First-principles data

[phonons alone in r2SCAN, at 300 K] Sc5SiSe5 (space group Cm), spin-orbit: if heavy: intrinsic (phonon-limited) resistivity ρ at 300 K = 29.61 μΩ-cm, r2SCAN electron mean free path at 300 K, including any spin-orbit correction = 11.2 nm
[the Boltzmann equation for a metal (on r2SCAN's electron-phonon coupling, with PBEsol's spin-orbit correction)] Sc2SbS (space group R-3m), spin-orbit: if heavy: intrinsic (phonon-limited) resistivity ρ at 300 K = 39.35 μΩ-cm, ρ_ph(300 K) along the best-conducting direction (r2SCAN, SOC-corrected where applicable) = 33.79 μΩ-cm, r2SCAN electrical resistivity anisotropy ratio (max/min, including any SOC correction) = 1.74, r2SCAN electron mean free path at 300 K, including any spin-orbit correction = 4.5 nm, Drude momentum relaxation time of electrons at 300 K in r2SCAN, with any spin-orbit coupling correction included = 8.4 fs, line resistivity at 8 nm linewidth and 300 K (square cross-section, r2SCAN with any spin-orbit coupling correction) = 51.4 μΩ-cm
[phonons alone in PBEsol, with the spins held in order, at 300 K] MgCoNi (space group Cmcm): intrinsic (phonon-limited) resistivity ρ at 300 K = 13.30 μΩ-cm, electron MFP for e-ph scattering ℓ_e-ph(300 K) = 14.0 nm
[phonons alone in PBEsol, with the spins held in order, at 300 K] Fe6Ga2B (space group Fm-3m): intrinsic (phonon-limited) resistivity ρ at 300 K = 37.82 μΩ-cm
[the Boltzmann equation for a metal (on r2SCAN's electron-phonon coupling, with PBEsol's spin-orbit correction)] Ca2YAu3 (space group Cmcm), spin-orbit: if heavy: intrinsic (phonon-limited) resistivity ρ at 300 K = 25.36 μΩ-cm, ρ_ph(300 K) along the best-conducting direction (r2SCAN, SOC-corrected where applicable) = 17.61 μΩ-cm, r2SCAN electrical resistivity anisotropy ratio (max/min, including any SOC correction) = 1.87, r2SCAN electron mean free path at 300 K, including any spin-orbit correction = 9.9 nm, Drude momentum relaxation time of electrons at 300 K in r2SCAN, with any spin-orbit coupling correction included = 16.7 fs, line resistivity at 8 nm linewidth and 300 K (square cross-section, r2SCAN with any spin-orbit coupling correction) = 30.9 μΩ-cm
[phonons alone in r2SCAN, at 300 K] YZr2N3 (space group P-3m1), spin-orbit: if heavy: intrinsic (phonon-limited) resistivity ρ at 300 K = 19.12 μΩ-cm, r2SCAN electron mean free path at 300 K, including any spin-orbit correction = 6.5 nm
[phonons alone in r2SCAN, at 300 K] ScZnIn (space group P-62m), spin-orbit: if heavy: intrinsic (phonon-limited) resistivity ρ at 300 K = 46.50 μΩ-cm, r2SCAN electron mean free path at 300 K, including any spin-orbit correction = 3.6 nm
[phonons alone in r2SCAN, at 300 K] Ti2GeSi3 (space group Amm2), spin-orbit: if heavy: intrinsic (phonon-limited) resistivity ρ at 300 K = 18.78 μΩ-cm, r2SCAN electron mean free path at 300 K, including any spin-orbit correction = 13.6 nm
[phonons alone in PBEsol, with the spins held in order, at 300 K] Fe2Co4GaSi (space group P4/mmm): intrinsic (phonon-limited) resistivity ρ at 300 K = 6.55 μΩ-cm, electron MFP for e-ph scattering ℓ_e-ph(300 K) = 18.2 nm
[phonons alone in r2SCAN, at 300 K] rock-salt ScS (space group Fm-3m), spin-orbit: if heavy: intrinsic (phonon-limited) resistivity ρ at 300 K = 31.75 μΩ-cm, r2SCAN electron mean free path at 300 K, including any spin-orbit correction = 2.8 nm; vs experiment: resistivity 20 μΩ cm (300 K)
[phonons alone in PBEsol, with the spins held in order, at 300 K] Heusler Co2FeGa: intrinsic (phonon-limited) resistivity ρ at 300 K = 6.09 μΩ-cm, electron MFP for e-ph scattering ℓ_e-ph(300 K) = 22.1 nm; vs experiment: resistivity 20 μΩ cm (polycrystal, 295 K, DC four-terminal)
[phonons alone in r2SCAN, at 300 K] ScZr2N3 (space group C2/m), spin-orbit: if heavy: intrinsic (phonon-limited) resistivity ρ at 300 K = 16.95 μΩ-cm, r2SCAN electron mean free path at 300 K, including any spin-orbit correction = 6.4 nm